Calculated properties

compound & space group & system & theory & calculated band gap [eV] & measured \\
\hline
cubic TiHf3O8 & No. 215 & - & HSE06 & 5.1 & - \\
Ba2ZrSnO6 & P4/mmm & - & DD-r2SCANH & 4.9 & BaZr0.5Sn0.5O3 (alloy, Pm-3m): band gap 4.2 eV (UV-vis diffuse reflectance at room temperature) \\
Y3IrAg2 & P-3m1 & - & BEEF-vdW & 0.0 & - \\
SrO2 & Immm & on the lattice of CaO2 & r2SCAN+D4 & 2.8 & - \\
PbCd5Te6 & R3 & - & GGA-PBEsol & 0.4 & - \\
trigonal Ga4TeS3 & No. 156 & -0.75% biaxial strain in the (0001) plane & ωB97X & 5.1 & - \\
monoclinic Sn3S2Se4 & No. 8 & +1% biaxial strain in the (001) plane & HSE06+D3(BJ) & 1.5 & - \\
tetragonal GaAlN2 & No. 115 & 2 + 2 superlattice & r²SCAN & 3.2 & - \\
tetragonal Zn2Hg2SeTe3 & No. 115 & - & r²SCAN & 0.2 & - \\
Y6Al5InO18 & Cm & - & DD-r2SCANH & 6.3 & - \\
rhombohedral GaScCO & No. 166 & on the lattice of ScAlCO & r²SCAN & 0.9 & - \\
hexagonal GaY2Lu3N6 & No. 187 & - & DSH & 2.6 & - \\